Computed values

formula, symmetry, case, method, remark, result, experiment
TiZr3SSe7, P3m1, -0.5% biaxial strain in the (0001) plane, HSE06+D3, -, a 3.688 Å; cell length c 24.95 Å; theoretical density 5.122 g cm⁻³; mean nearest-neighbor separation 2.624 Å; shortest Se–neighbor distance in the first coordination shell 2.574 Å; maximum first-shell bond length around selenium 2.679 Å, -
ordered Si0.5Ge0.5, Fmmm, P = 2 GPa, MS2, -, mean atomic volume 22.1 Å³/atom, -
Pb2Sn2Ni, Immm, -, PET-OMat-S (machine-learned potential), doubtful: the cell and its end members may not have kept one structure, "energy of mixing ΔE_mix (reference states: NiSn4 and NiPb4, both in space group I4/mmm) -10.13 meV per atom", -
Co2ZrAs2, I4/mmm, -, r2SCAN, -, density of states N(E) averaged over approximately EF ± 0.2 eV 0.369 states/eV per atom; spin polarisation in the vicinity of the Fermi level -13.44 %; highest spin moment of any atom 0.776 μB, -
TlOsOCl4, C2/m, "(100) in-plane biaxial strain of +3%, no out-of-plane cell relaxation", PBEsol, -, calculated band gap Eg 0.00 eV, -
rutile (TiO2), -, -, LDA, -, mean atomic volume 10.1 Å³/atom, volume 10.41 Å³/atom (diffraction)
ZrHfCa2Ge2O10, P-1, -, PBEsol, doubtful: the cell's symmetry or starting geometry may have kept it from a lower structure, mean atomic volume 13.2 Å³/atom, -
Ti2VSn, P4/mmm, -, HSE06, -, ΔEf -0.27 eV per atom, -
YZrCu2, Amm2, on the lattice of YZrPd2, HSE06, -, calculated band gap Eg 0.00 eV, -
Mn2ZrO6, P-31m, P = 7.5 GPa, HSE06, not the ground state, net spin moment 0.67 μB/atom, -
Ti4Y4Si3Ge, I4mm, -, PBEsol, -, ΔEf -0.73 eV per atom, -
Ge7C, Pm, -, LDA, -, density of states N(E) averaged over approximately EF ± 0.2 eV 0.086 states/eV per atom; Voigt–Reuss–Hill shear modulus 59.77 GPa; Young's modulus (Voigt–Reuss–Hill average) 145.8 GPa; Hill-averaged Poisson ratio 0.219; calculated Vickers hardness (empirical relation) 9.025 GPa; polycrystalline P-wave velocity 5.389 km s⁻¹, -
RuAg3, P-6m2, -, r²SCAN+SOC, -, density of states N(E) averaged over approximately EF ± 0.2 eV 0.513 states/eV per atom; largest absolute orbital contribution to an atom's magnetic moment 0.031 μB, -
ZrAg4Te3S, Cm, -, LDA, -, calculated band gap Eg 1.03 eV, -
PtTe2, I4/mmm, -, rVV10, -, mean atomic volume 27.7 Å³/atom, PtTe2 (P-3m1): volume 24.43 Å³/atom (diffraction)
AuBiS2, R-3m, +0.75% biaxial strain in the (0001) plane, PET-OMat-S (machine-learned potential), -, elastic strain energy 0.436 meV per atom; direction-averaged in-plane stress σip (positive for tension) 0.315 GPa, -
Mn2FeSi, F-43m, -, HISS, not the ground state; doubtful: the cell isn't fully relaxed; without LO-TO splitting, highest-frequency Γ mode without LO–TO splitting 243 1/cm, -
Nb2PbO6, C2/m, -, r2SCAN, -, mean atomic volume 14.9 Å³/atom, Nb2PbO6 (R3m): volume 13.62 Å³/atom (diffraction)
GaNb2, I4/mmm, -, PBEsol, -, ρλ perpendicular to the c-axis 14.22 10⁻¹⁶ Ω m²; c-axis resistivity scaling figure of merit (ρ0λ) 5.951 10⁻¹⁶ Ω m², -
Zn3AgRh2, Cmmm, -, r2SCAN, -, calculated band gap Eg 0.00 eV, -
Cu3Au-type SnNi3, -, "(001) biaxial strain, ε = -1.5%", HSE12, without LO-TO splitting, highest-frequency Γ mode without LO–TO splitting 271 1/cm, -
ZnNiCoFeN, Pmmm, -, HSE06, -, net spin moment 0.84 μB/atom, -
2H-AlAgO2, -, "(11-20) in-plane biaxial strain of +1.5%, no out-of-plane cell relaxation", GAM, -, elastic strain energy 5.599 meV per atom; direction-averaged in-plane stress σip (positive for tension) 5.054 GPa, -
ordered MoS0.5Te1.5, P-3m1, "(0001) biaxial strain, ε = -1%", BEEF-vdW, without LO-TO splitting, highest-frequency Γ mode without LO–TO splitting 391 1/cm, -